{"compound": "GaInO₄Zn", "space_group": "R3m", "method": "PBEsol", "frequency of the lowest Γ-point optical mode (negative values denote imaginary frequencies) [cm^-1]": 87.02}
{"compound": "rock-salt GdS", "system": "-3% equibiaxial strain in (11-20)", "method": "PBEsol", "crystal density [g/cc]": 7.759, "average distance from each atom to its closest neighbor [Å]": 2.678, "shortest bond length from Gd to its first coordination sphere [Å]": 2.678, "maximum distance from Gd to its first-shell neighbors [Å]": 2.752, "out-of-plane strain ε_⊥ for the (11-20) orientation [%]": 2.333, "observed": "unstrained GdS (cubic, Fm-3m): density = 7.26 g/cm³"}
{"compound": "BaZrS3", "space_group": "P63/mmc", "method": "PBEsol", "volume [Å3/atom]": 24.3}
{"compound": "Cd₈Ir₃Ni₃", "space_group": "C2/m", "system": "+2.4% equibiaxial strain in (010)", "method": "SevenNet-0 (machine-learned potential)", "E_strained − E_unstrained [meV/atom]": 6.035, "half-trace of the in-plane stress tensor (compression negative) [GPa]": 2.141}
{"compound": "K2TaNbO6", "space_group": "Amm2", "system": "-1.5% biaxial strain in the (001) plane", "method": "PBEsol", "maximum distance from Nb to its first-shell neighbors [Å]": 2.205, "out-of-plane strain ε_⊥ for the (001) orientation [%]": 1.577}
{"compound": "LiNaO₆Ta₂", "space_group": "R3", "system": "-3% uniaxial strain parallel to [1-100]", "method": "MACE-MPA-0 (machine-learned potential)", "E_strained − E_unstrained [meV/atom]": 6.229, "uniaxial stress (+ tensile, − compressive) [GPa]": -5.773}
{"compound": "GeSi₃", "space_group": "R3m", "system": "-0.75% equibiaxial strain in (0001)", "method": "GFN1-xTB (tight binding)", "frequency of the lowest Γ-point optical mode (negative values denote imaginary frequencies) [cm^-1]": 78.83}
{"compound": "rhombohedral BiFeO3", "space_group": "R3c", "system": "+2% uniaxial strain along [0001]", "method": "r2SCAN", "remark": "not the ground state", "a [Å]": 5.584, "cell parameter along the c axis [Å]": 14.26, "crystal density [g/cc]": 8.094, "average distance from each atom to its closest neighbor [Å]": 2.006, "shortest bond length from Fe to its first coordination sphere [Å]": 1.940, "maximum distance from Fe to its first-shell neighbors [Å]": 2.193, "observed": "unstrained BiFeO3 (R3c): density = 8.31 g/cm³ (polycrystal, pycnometer); unstrained BiFeO3 (R3c): a = 5.58, c = 13.872 Å (295 K, diffraction)"}
{"compound": "Mn₃NRh", "space_group": "Pm-3m", "method": "PBEsol", "remark": "doubtful: a missing or small moment may come from starting with too little spin, or none", "density of electronic states g(E) within roughly 0.2 eV on either side of the Fermi level [states/eV per atom]": 1.270}
{"compound": "Y2Ge2Te5", "space_group": "P-3m1", "method": "r2SCAN+SOC", "average electron effective mass [m_e]": 0.23}
{"compound": "CdTe", "space_group": "P6₃/mmc", "system": "under 1 GPa pressure", "method": "PBEsol", "theoretical electronic band gap [eV]": 0.00, "observed": "CdTe (F-43m) at ambient pressure: band gap = 1.45 eV (298 K)"}
{"compound": "P₂Zn₃", "space_group": "Pn-3m", "system": "under 1.5 GPa pressure", "method": "r2SCAN", "remark": "doubtful", "density of electronic states g(E) within roughly 0.2 eV on either side of the Fermi level [states/eV per atom]": 0.083}
{"compound": "Al₄As₃P", "space_group": "Pmm2", "system": "-2.4% equibiaxial strain in (001)", "method": "PBEsol+D3(BJ)", "E_strained − E_unstrained [meV/atom]": 9.213, "half-trace of the in-plane stress tensor (compression negative) [GPa]": -2.912}
{"compound": "NaTlNiO2", "space_group": "P21/c", "method": "PBE+U", "volume [Å3/atom]": 15.0}
{"compound": "La", "space_group": "Fm-3m", "system": "under 8 GPa pressure", "method": "rSCAN", "density of electronic states g(E) within roughly 0.2 eV on either side of the Fermi level [states/eV per atom]": 1.542, "mean carrier speed at the Fermi energy [10⁵ m/s]": 5.764}
{"compound": "AgCu2Sn", "space_group": "F-43m", "system": "at 8 GPa", "method": "PW91", "volume [Å3/atom]": 15.4}
{"compound": "B5P3As2", "space_group": "R3m", "method": "r2SCAN", "volume [Å3/atom]": 12.5}
{"compound": "Mn2FeCo", "space_group": "P4mm", "system": "-1.5% biaxial strain in the (110) plane", "method": "PW91", "theoretical electronic band gap [eV]": 0.00}
{"compound": "CoO₆Sc₂Zr", "space_group": "Fm-3m", "method": "PBE", "remark": "doubtful", "density of electronic states g(E) within roughly 0.2 eV on either side of the Fermi level [states/eV per atom]": 0.482, "spin polarisation of the electronic states near the Fermi level [%]": 39.49}
{"compound": "CdO₂Sn", "space_group": "Imma", "method": "r2SCAN", "average electron effective mass [m_e]": 0.82}
{"compound": "InGa2AlP4", "space_group": "Amm2", "system": "-1% biaxial strain in the (100) plane", "method": "GFN1-xTB (tight binding)", "volume [Å3/atom]": 22.6}
{"compound": "F₆InMnRb", "space_group": "Imma", "method": "r2SCAN", "maximum atom-resolved spin moment [μB]": 4.610}
{"compound": "CsNaO₄Se", "space_group": "P-3m1", "method": "optB88-vdW", "average electron effective mass [m_e]": 0.51}
{"compound": "AlGaO₃", "space_group": "Imma", "method": "HSE06@PBE", "theoretical electronic band gap [eV]": 3.81, "observed": "AlGaO3 (alloy, R-3c): band gap = 6.45 eV (film, XPS energy-loss onset)"}
{"compound": "Ag₂BaS₂", "space_group": "P-3m1", "method": "PBE", "theoretical electronic band gap [eV]": 0.97}
{"compound": "GeO₈SiZr₂", "space_group": "Cmm2", "method": "PBE+U", "hole effective mass m_h* harmonically averaged over directions [m_e]": 2.147}
{"compound": "Bi₂Ni₃Sn₂", "space_group": "Cm", "system": "-1% uniaxial strain parallel to [100]", "method": "PBE", "volume [Å3/atom]": 19.9}
{"compound": "Cl₄MgZn", "space_group": "C2/m", "method": "PBEsol+D3", "remark": "doubtful", "hole effective mass m_h* harmonically averaged over directions [m_e]": 1.619}
{"compound": "CN₃VZr₃", "space_group": "Amm2", "method": "PBE", "crystal density [g/cc]": 6.787, "average distance from each atom to its closest neighbor [Å]": 2.221, "a [Å]": 3.201, "unit cell dimension b [Å]": 9.068, "cell parameter along the c axis [Å]": 6.383, "average of the 6 shortest interatomic distances from the Zr site [Å]": 2.277}
{"compound": "Bi₃SbSe₃Te₃", "space_group": "Cm", "system": "+1% equibiaxial strain in (001)", "method": "PBEsol", "volume [Å3/atom]": 30.6}
{"compound": "AgAlC₂Mn₆", "space_group": "P4/mmm", "method": "PBEsol", "second-order elastic constant C13 [GPa]": 93.71, "second-order elastic constant C33 [GPa]": 360.6, "second-order elastic constant C44 [GPa]": 83.69, "maximum atom-resolved spin moment [μB]": 2.587}
{"compound": "Ge₁₅Si", "space_group": "P3m1", "method": "GFN1-xTB (tight binding)", "theoretical electronic band gap [eV]": 0.00}